We ran r²SCAN+rVV10 on MgCdS2 [Pna21] and found that its volume is 23.7 Å³/atom. When yttrium aluminum boride (YAlB<sub>4</sub>) [Cmmm] is calculated with r2SCAN meta-GGA, the volume is 10.2 Å³/atom. In experiments on Ba2ZnAs2 (Ibam), the volume is 30.14 Å³/atom (200 K, diffraction). When Ba2ZnAs2 [Ibam] is calculated with r²SCAN+rVV10, the volume is 30.2 Å³/atom. When magnesium beryllium phosphide (Mg<sub>2</sub>BeP<sub>2</sub>) [I-42d] is calculated with HSE06 hybrid DFT, the volume is 15.9 Å³/atom. In experiments on KAgSe (P4/nmm), the volume is 25.84 Å³/atom (diffraction). We ran DFT (PBE) on potassium silver selenide (KAgSe) [Cmcm] and found that its volume is 39.9 Å³/atom. We ran r2SCAN meta-GGA on Mn3Co2Si3 [P63/mcm] and found that its volume is 11.9 Å³/atom. When gallium vanadium oxide (GaVO<sub>4</sub>) [Pnc2] (spin-paired calculation) is calculated with r2SCAN meta-GGA, the volume is 9.8 Å³/atom. When (SOCl2)2(Cl2) [P-1] is calculated with r²SCAN+D4, the volume is 25.4 Å³/atom.